How well do first-principles methods describe Al2Si2O5(OH)4 (P1)?

### Bulk modulus
| source | value | notes |
|---|---|---|
| r2SCAN+D4 | 69 GPa | calculated |
| r2SCAN+rVV10 | 69 GPa | calculated |
| experiment | 47.9 GPa | kaolinite |
| experiment | 66.39 GPa | powder, synchrotron X-ray diffraction in a diamond anvil cell to 3 GPa |

### Young's modulus
| source | value | notes |
|---|---|---|
| r2SCAN+rVV10 | 75.7 GPa | calculated |
| r2SCAN+D4 | 77 GPa | calculated |
| experiment | 51.97 GPa | kaolinite |

### Volume
| source | value | notes |
|---|---|---|
| PET-MAD-S 1.6+D3(BJ) (machine-learned potential) | 9.512 Å³/atom | calculated |
| r2SCAN+rVV10 | 9.53 Å³/atom | calculated |
| r2SCAN+D4 | 9.55 Å³/atom | calculated |
| the RPA on the volume (on r2SCAN's orbitals) | 9.74 Å³/atom | calculated |
| r2SCAN+D3(BJ) | 9.487 Å³/atom | calculated |
| rev-vdW-DF2 | 9.731 Å³/atom | calculated |
| HSE06+D3 | 9.577 Å³/atom | calculated |
| experiment | 9.67 Å³/atom | 2 K, diffraction |

### Formation energy
| source | value | notes |
|---|---|---|
| r2SCAN+D4 | -2.454 eV/atom | calculated |
| r2SCAN+rVV10 | -2.462 eV/atom | calculated |
| experiment | -4115 kJ/mol, or -2.509 eV/atom | formation enthalpy, powder, 298 K, drop-solution calorimetry in molten lead borate |
| experiment | -4119 kJ/mol, or -2.5112 eV/atom | formation enthalpy, kaolinite, 298.15 K |
| experiment | -964.7 kcal/mol, or -2.461 eV/atom | formation enthalpy, kaolinite, 298 K, solution calorimetry |
| experiment | -4098.6 kJ/mol, or -2.4988 eV/atom | formation enthalpy, kaolinite, 298 K |

### Highest zone-center phonon (calculated without LO-TO splitting)
| source | value | notes |
|---|---|---|
| r2SCAN+rVV10 | 3814 cm⁻¹ | calculated |
| experiment | 3684 cm⁻¹ | powder, Raman |

### Poisson's ratio
| source | value | notes |
|---|---|---|
| r2SCAN+rVV10 | 0.32 | calculated |
| experiment | 0.319 | kaolinite |